Computed values

* CsLu7S11 [Cmce]: vdW-DF-cx formation energy -2.09 eV/atom
* CdSb-type zinc monoantimonide: HSE06+D3 volume 23.3 Å³/atom [lab value: volume 24.41 Å³/atom (diffraction)]
* BaHo2CuO5 (barium holmium copper oxide) [Pnma]: PBEsol lattice constant a 12.025 Å, lattice constant b 5.598 Å, lattice constant c 7.063 Å [lab value: a = 12.182, b = 5.663, c = 7.134 Å (diffraction, on the paper's own axes)]
* NiWO4 [P2/c]: revPBE+D3 (remark: D3 may have made this false) spin moment of Ni 1.51 μB [lab value: ordered moment 2.25 μB (for Ni, by neutron diffraction, on a single crystal)]